Simulation summary

LDA predicts that Ti4SSe7 (space group P3m1) (on the lattice of Mo4SSe7) has a N(E) within ~0.4 eV of E_F of 0.501 states/eV per atom.
GFN1-xTB (tight binding) gives Al2PAs (space group Cm, no. 8) a volume per atom of 21.4 Å³ per atom.
LDA (VWN) predicts that CoNiSi (space group F-43m, no. 216) has a computed band gap E_g of 0.00 eV.
PBEsol predicts that Ni4AgCuSn2 (space group R-3m, no. 166) has a volume per atom of 13.5 Å³ per atom.
RPBE gives Fe2Co4PbSi (space group R-3m) (+1% biaxial strain in the (0001) plane) a net magnetization of 1.23 μ_B/atom.
PET-OMat-S (machine-learned potential) gives MgCd2SeTe2 (space group P3m1, no. 156) a volume per atom of 33.2 Å³ per atom.
PBE predicts that SrCaSn2O6 (space group P4/mmm, no. 123) has a computed band gap E_g of 1.50 eV.
CHGNet 0.3.0 (machine-learned potential) predicts that SnGeO4 (space group Cmmm, no. 65) (under biaxial strain of +2% in the (001) plane, other dimensions fixed) has a strain-induced change in total energy of 9.471 meV atom⁻¹ and a half-trace of the in-plane stress tensor (compression negative) of 6.236 GPa.
AM05 predicts that TlGaPAs (space group Pmm2, no. 25) has a frequency of the lowest Γ-point optical mode (negative values denote imaginary frequencies) of 49.71 cm-1.
PBE0 gives LiBr (lithium bromide) (space group F-43m, no. 216) a computed lowest direct bandgap of 6.932 eV. Measurements on LiBr (Fm-3m) find a band gap of 7.6 eV.
MACE-MPA-0 (machine-learned potential) predicts that LiScIr4O8 (space group F-43m, no. 216) (remark: without LO-TO splitting) has a maximum zone-center phonon frequency (no LO-TO splitting) of 520 cm-1.
r2SCAN predicts that HfZrO4 (hafnium zirconate) (space group P-4m2, no. 115) (remark: without LO-TO splitting) has a maximum zone-center phonon frequency (no LO-TO splitting) of 660 cm-1.
r2SCAN predicts that CsCuMoS4 (space group F-43m) has a crystallographic density D_x of 2.651 g/cm³, a mean distance to the closest neighbouring atom of 2.479 Å, an a of 10.18 Å and a mean distance d_avg of the 4 nearest atoms from the Cu site of 2.226 Å.
optB86b-vdW predicts that TiWCu2 (space group Pmm2, no. 25) (same cell size and shape as TiTaCu2) has a N(E) within ~0.2 eV of E_F of 0.839 states/eV per atom and an average electron speed at the Fermi level of 3.642 10⁵ m/s.
PET-OMat-S (machine-learned potential) predicts that Ba2SnTiO6 (space group P4/mmm, no. 123) (remark: without LO-TO splitting) has a maximum zone-center phonon frequency (no LO-TO splitting) of 689 cm-1.
PBE predicts that SnPbSi (space group Cm, no. 8) has a mean distance d_avg of the 4 nearest atoms from the Pb site of 2.858 Å.